We ran DFT-HSE06 on an In₃Se₂(100) slab (Fdd2) (6.1 Å thick) and found that its density of states within about 0.2 eV of the Fermi level is 0.315 states/eV per atom.

We ran optPBE-vdW on a sheet of TiSn2Pt2Se10 (C2/m) (2 layers) and found that its ionization potential is 5.7 eV.

When Mo₂TaC₂ (P4/mbm) is calculated with DFT-r2SCAN, the density is 11.57 g/cm³, the mean distance to the nearest neighbour is 2.270 Å, the lattice constant a is 6.156 Å, the lattice constant c is 3.006 Å and the mean distance from C to its nearest neighbour is 2.258 Å.

When Fe (P6/mmm) is calculated with MEAM (force field), the volume is 12 Å³/atom. Measurements on Fe (Im-3m) find a volume of 11.70 Å³/atom (8 K, diffraction).

We ran DFT-HSE06 on Ag₅Au₆Ge (C2/m) and found that its calculated band gap is 0.0 eV.

When a boron substitutional on carbon (B_C) (site 8 of 8) in V₂NbHfC₄ (R3m) (doped with 4.17% boron) is calculated with DFT-PBEsol, the density of states within about 0.4 eV of the Fermi level is 0.409 states/eV per atom.

We ran GAM on an iron substitutional on manganese (Fe_Mn) in GaCr₃Mn₂S₈ (R-3m) (1/4 substitution) and found that its net spin moment of the cell is 1 μB and its largest spin moment on one atom is 4.335 μB.

When a tellurium substitutional on selenium (Te_Se) in Co₂RbSe₂ (I4/mmm) (1/10 substitution) is calculated with DFT-PBEsol, the lattice constant a is 3.839 Å, the lattice constant c is 13.71 Å, the mean distance from the doped site to its 4 nearest neighbours is 2.470 Å and the change in volume per atom is 1.972 %.

When a neutral palladium self-interstitial (Pdᵢ) in AgAu₂PdBa₆ (R3) (pure-element reservoirs, 30-atom supercell) is calculated with vdW-DF2 (remark: doubtful: it includes the strain energy of another functional's geometry), the formation energy is -1.4 eV.

When the (010) surface of YSbS3 (P21/m) (8.1 Å film) is calculated with PET-OMAD-S (machine-learned potential), the surface energy is 0.6 J/m2.

We ran DFT-r2SCAN on the (001) surface of Ca3TaN3 (Cmcm) (7.6 Å film) and found that its electron affinity is 2.9 eV.

When a two-dimensional structure of ZrSeTe (P6₃mc) (5 layers thick) is calculated with r2SCAN+D3(BJ), the mean distance to the nearest neighbour is 2.760 Å, the height between the outermost atoms is 29.78 Å and the mean spacing of the layers is 6.614 Å.

When the (010) surface of Au3In5Sn (Imm2) (13.9 Å film) is calculated with DFT-r2SCAN, the density of states within about 0.2 eV of the Fermi level is 0.384 states/eV per atom.

We ran DFT-HSE06 on the (110) surface of RaSrCdSb2 (Cmc21) (9.4 Å film) and found that its mean distance to the nearest neighbour is 3.049 Å, its distance between the film's outermost nuclei is 8.723 Å and its shortest distance between two atoms is 2.801 Å.

When the (100) surface of HfCu4Zn4 (I4/mmm) (8.4 Å film) is calculated with DFT-r2SCAN, the mean distance to the nearest neighbour is 2.532 Å, the distance between the film's outermost nuclei is 6.992 Å and the shortest distance between two atoms is 2.491 Å.

When a neutral germanium vacancy defect (v_Ge) (site 3 of 10) in Ge₅Si₂ (R3m) (supercell of 42 atoms, under silicon-rich conditions) is calculated with DFT-HSE06 (remark: doubtful: it includes the strain energy of another functional's geometry), the formation energy is 3.1 eV.